Within PBE+D3(BJ), the (110) rock-salt lithium fluoride surface (4.3 Å thick film) is found to have a calculated band gap of 5.6 eV. Experiment gives bulk LiF (NaCl structure, Fm-3m) a band gap of 13.6 eV.
copper germanium selenide in Cc was studied in SCAN (remark: doubtful: so small a gap may close between the k-points), where its calculated band gap equals 0.1 eV. Experiment gives it a band gap of 0.81 eV (300 K, optical absorption edge).
Within HSE06@PBE, orthorhombic tridymite (silicon(IV) oxide) in C2221 is found to have a calculated band gap of 7.3 eV. Experiment gives SiO2 (phase not stated) a band gap of 9.0 eV (300 K).
A 2D sheet of I-copper tungsten sulfide (2-layer) was studied in GGA-PBE, where its calculated band gap equals 1.5 eV. In experiments on Cu2WS4 (I-42m), the optical gap is 2.1 eV (roughly, at an unstated temperature, by diffuse reflectance, on a powder).
GeSi3O8 in C2/m was studied in HSE06@PBE, where its calculated band gap equals 6.1 eV.
Within HSE06, CuSi2N3 in Cmc21 is found to have a calculated band gap of 4.2 eV.
Within HSEsol, the (010) surface of TaVO5 in P21/m (5.6 Å film) is found to have a calculated band gap of 3.6 eV.
Within HSE06, ordered Si0.5Sn0.25Ge0.25 in Pmm2 is found to have a calculated band gap of 0.5 eV.
A 2D sheet of 2H-WSSe (3-layer) was studied in HSE06@PBE, where its calculated band gap equals 0.9 eV. As measured, WSSe (P3m1) has an optical gap of 1.84 eV (film, 1 layer, photoluminescence band centre).
Within HSE06, ordered SnS1.25Se0.75 in Pm is found to have a calculated band gap of 1.5 eV. Measurements on SnS1.25Se0.75 (alloy, P-3m1) find an optical gap of 1.71 eV (300 K, piezoreflectance).
Within r2SCAN+D3(BJ), a 2D sheet of SnPtS2Se2 in P2/m (2-layer) is found to have a calculated band gap of 1.3 eV.
vacancy-ordered double perovskite Cs2SnCl6 in Fm-3m was studied in LDA, where its calculated band gap equals 2.0 eV. When it is measured, the optical gap is 4.89 eV (powder, diffuse reflectance).
Within HSE06, a 2D sheet of MoSeTe in P63mc (3-layer) (remark: doubtful: the run may have ended in a false, metastable or unconverged electronic or spin state) is found to have a calculated band gap of 0.4 eV.
Within GGA-PBEsol, the (010) InGaAlAs3 surface in Imm2 (8.2 Å thick film) is found to have a calculated band gap of 0.9 eV.
Within HSEsol, rutile vanadium(IV) oxide is found to have a calculated band gap of 0.0 eV. In experiments on VO2 (monoclinic, P21/c), the optical gap is 0.62 eV (semiconducting phase, just below the 340 K transition, optical measurements).
the (11-20) hexagonal zinc telluride surface in P63mc (6.5 Å thick film) was studied in GGA-PBEsol, where its calculated band gap equals 2.0 eV. Measurements on ZnTe (P63mc) find an optical gap of 3.13 eV (nanostructure, 1.5 nm, (11-20) face, UV-Vis absorption).
The (10-10) surface of Ga5AlN6 in P31m (14.4 Å film) was studied in GGA-PBE, where its calculated band gap equals 1.9 eV.
Within PBE0@PBE, the (100) orthorhombic magnesium silicon nitride surface in Pna21 (13.2 Å thick film) is found to have a calculated band gap of 4.3 eV. As measured, bulk MgSiN2 (wurtzite-type superstructure, orthorhombic, Pna21) has a band gap of 5.6 eV (powder, X-ray absorption and emission spectroscopy).
Within HSE06@PBE, the (11-20) ordered MgS0.5Se0.5 surface in P3m1 (10.4 Å thick film) is found to have a calculated band gap of 3.9 eV.
Within HSE06+D3(BJ), Na3AlP2 in Ibam is found to have a calculated band gap of 2.2 eV.
Within HSE06@PBE, the (100) Sr2CN2Cl2 surface in C2/m (9.5 Å thick film) is found to have a calculated band gap of 4.5 eV.
Within HSE06, the (001) surface of α-cristobalite GeO2 in P41212 (9.1 Å film) is found to have a calculated band gap of 3.8 eV. Experimentally, bulk GeO2 (rutile, P42/mnm) has a band gap of 4.68 eV.
Within HSE06@PBE, the (010) aluminum orthotantalate surface in C2/c (15.0 Å thick film) is found to have a calculated band gap of 5.0 eV.
the (11-20) InGaNAs surface in P3m1 (3.8 Å thick film) was studied in GGA-PBE, where its calculated band gap equals 1.8 eV.